Simulation summary

| crystal | symmetry | case | theory | remark | computed direct gap E_g,dir [eV] | experimental value |
|---|---|---|---|---|---|---|
| gamma-GaSe | R3m | 2D sheet, 4 layers | rev-vdW-DF2 | - | 1.003 | GaSe (R3m): band gap = 3.0 eV (film, doped, 2 layers, 77 K, Scanning tunnelling spectroscopy) |
| rhombohedral GaScN2 | R-3m | (11-20) slab, 9.3 Å film | DFT-PBEsol | - | 1.160 | - |
| NaSrP | P-62m | (10-10) surface, 13.3 Å film | DFT-PBEsol | - | 0.573 | - |
| orthorhombic GeSi3 | Fmm2 | (100) slab, 7.8 Å film, hydrogen-capped | DFT-PBE | - | 1.351 | - |
| monoclinic Ti2HfSi3C6 | Cm | (010) slab, 14.5 Å film | DFT-PBEsol | - | 0.858 | - |
| Janus SnSSe | - | 2D sheet, 5 layers | HSE06@PBE | - | 1.296 | - |
| Ruddlesden-Popper Ba2ZrO4 | I4/mmm | (001) surface, 13.4 Å film | HSE06@PBE | - | 4.344 | - |
| rhombohedral BiSbSTe2 | R3m | 2D sheet, 1 layer | hybrid DFT (HSE06) | - | 1.732 | - |
| cubic AlN | F-43m | (110) slab, 13.9 Å film | r²SCAN+rVV10 | - | 3.399 | AlN (F-43m): smallest direct gap = 5.93 eV (film, spectroscopic ellipsometry) |
| Al5P2As2Sb | Imm2 | (010) surface, 6.0 Å film | hybrid DFT (HSE06) | - | 0.874 | - |
| hexagonal SnNaP | P63mc | (11-20) slab, 7.9 Å film | DFT-PBEsol | - | 0.967 | - |
| monoclinic RbSO2F | P21/m | (001) slab, 6.8 Å film | PBE0@PBE | - | 6.866 | - |
| akimotoite (MgSiO3) | R-3 | (0001) slab, 9.1 Å film | DFT-PBEsol | - | 4.296 | bulk MgSiO3 (enstatite, Pbca): band gap = 8.8 eV (300 K, normal-incidence specular reflectance) |
| trigonal AlGaN2 | P3m1 | (11-20) slab, 7.9 Å film | DFT-PBE | doubtful: the cell isn't fully relaxed | 2.017 | - |
| orthorhombic GeSiO4 | C2221 | (110) slab, 10.0 Å film | DFT-PBEsol | - | 3.708 | - |
| tetragonal LaGeSi | I-4m2 | (100) slab, 4.3 Å film | DFT-PBE | doubtful: the gap is so narrow that the bands may be crossed or inverted | 0.063 | - |